optB88-vdW run on C [R-3m, rhombohedral] finished: volume per atom = 9 Å3/atom [experiment: C (Fd-3m): volume 5.67 Å³/atom (293 K, diffraction)]
GGA-PBE run on wurtzite OZn finished: volume per atom = 12 Å3/atom [experiment: volume 11.80 Å³/atom (diffraction)]
PET-OMat-S (machine-learned potential) run on β-cristobalite O2Si [I-42d, tetragonal], pressurized to 2 GPa finished: volume per atom = 14 Å3/atom [experiment: O2Si (P3221) at ambient pressure: volume 12.55 Å³/atom (diffraction)]
GGA-PBE run on rhombohedral KNbO3, +1% [0001] uniaxial strain finished: volume per atom = 13 Å3/atom [experiment: unstrained KNbO3 (P4mm): volume 12.98 Å³/atom (diffraction)]
PET-OMAD-S (machine-learned potential) run on Tl [P63/mmc] finished: volume per atom = 29 Å3/atom [experiment: volume 28.04 Å³/atom (5 K, diffraction)]
GGA-PBEsol run on rock salt HfN [Fm-3m, cubic], +3% [001] uniaxial strain finished: volume per atom = 12 Å3/atom [experiment: unstrained HfN (Fm-3m): volume 11.53 Å³/atom (diffraction)]
r2SCAN meta-GGA run on B1 SY, pressurized to 0.5 GPa finished: volume per atom = 21 Å3/atom [experiment: SY (Fm-3m) at ambient pressure: volume 20.65 Å³/atom (diffraction)]
SCAN run on tetragonal BaFe2As2 [I4/mmm] (remark: doubtful: a missing or small moment may come from starting with too little spin, or none) finished: volume per atom = 19 Å3/atom [experiment: volume 20.43 Å³/atom (293 K, diffraction)]
DFT-LDA run on chalcopyrite InLiTe2 [I-42d, tetragonal] finished: volume per atom = 31 Å3/atom
r2SCAN meta-GGA run on ordered LiI0.5Cl0.5 [P4/mmm, tetragonal] finished: volume per atom = 22 Å3/atom
GGA-PBEsol run on zinc blende CdTe [F-43m, cubic], +3% [001] uniaxial strain finished: volume per atom = 35 Å3/atom [experiment: unstrained CdTe (F-43m): volume 34.01 Å³/atom (diffraction)]
GGA-PBEsol run on zinc blende SZn finished: volume per atom = 19 Å3/atom [experiment: volume 19.09 Å³/atom (diffraction)]